First-principles data

HSEsol run on LiBPbO4 in I-4, on the lattice of LiBGeO4 finished: calculated band gap = 3.2 eV
DFT-PBE run on LiAg2Al in Pm-3m, No. 221 finished: calculated band gap = 0.0 eV
HSE06@PBE run on Zr2GeSiO8 in I-4, -3.6% uniaxial strain along [001] finished: calculated band gap = 6.2 eV
PBE0@PBE run on CdZn2S3 in P63mc, No. 186 finished: calculated band gap = 3.4 eV
hybrid DFT (HSE06) run on In2GaAs3 in I-4m2, No. 119 finished: calculated band gap = 0.6 eV
HSE06@PBE run on In2AlPSb2 in I-4m2, No. 119 finished: calculated band gap = 0.8 eV
HSE06@PBE run on CdF2, sheet finished: calculated band gap = 5.9 eV
DFT-PBEsol run on ErYAg6 in R-3m, No. 166 finished: calculated band gap = 0.0 eV
DFT (LDA) run on B3N2P in Imm2, No. 44 finished: calculated band gap = 0.5 eV
HSE06@PBE run on HfGe2Si3N8 in C2, No. 5, -3% biaxial strain in the (001) plane, other dimensions held finished: calculated band gap = 3.4 eV
DFT-PBEsol run on Fe6GaSn in P4/mmm, No. 123, at 5 GPa finished: calculated band gap = 0.0 eV
HSE06@PBE run on InGa3N4 in Amm2, No. 38, -1.5% biaxial strain in the (010) plane, other dimensions held finished: calculated band gap = 1.9 eV; vs experimental value: InGa3N4 (alloy, P63mc): band gap = 2.55 eV (film, 105 nm, 295 K, optical transmission)
DFT (r2SCAN) run on Sr3V2O8 (strontium orthovanadate) in R-3m, No. 166, +1.2% uniaxial strain along [0001] finished: calculated band gap = 4.1 eV; vs experimental value: unstrained Sr3V2O8 (R-3m): band gap = 3.75 eV (powder, UV-vis diffuse reflectance)
AM05 run on Li2AgIn in F-43m, No. 216 finished: calculated band gap = 0.0 eV
HSE06@PBE run on Sb2SeTe2 in R3m, No. 160 finished: calculated band gap = 0.2 eV; vs experimental value: Sb2SeTe2 (alloy, R-3m): band gap = 0.38 eV (4.2 K, infrared transmission)
DFT (LDA) run on Pb2ZrTiO6 (lead zirconate titanate 50/50) in Imm2, No. 44 (remark: doubtful: the cell's symmetry or starting geometry may have kept it from a lower structure) finished: calculated band gap = 2.3 eV
HSE06@PBE run on Ag2TeO3 (silver(I) tellurite) in C2/m, No. 12, -2% uniaxial strain along [100] finished: calculated band gap = 2.5 eV
DFT-PBE run on GeSi9 in Imm2, No. 44 finished: calculated band gap = 0.5 eV
DFT-PBE run on Y2ScAlO6 in P4/mmm, No. 123, on the lattice of Bi2ScAlO6 finished: calculated band gap = 2.3 eV
DFT-PBE run on ScTaB4 in Pmmm, -1% biaxial strain in the (001) plane finished: calculated band gap = 0.0 eV
PW91 run on SrBaZr2O6 in P4/mmm, No. 123 finished: calculated band gap = 3.3 eV
HSE06@PBE run on alpha-cadmium indium selenide, +6.75% shear strain between [110] and [001] finished: calculated band gap = 1.5 eV; vs experimental value: unstrained CdIn2Se4 (P-42m): band gap = 1.55 eV (photocurrent spectral response in a photoelectrochemical cell)
DFT (LDA) run on NiAgCu2 in P21/m, -3% biaxial strain in the (010) plane finished: calculated band gap = 0.0 eV
HSE06@PBE run on LiBGeO4 in I-4, No. 82 finished: calculated band gap = 6.4 eV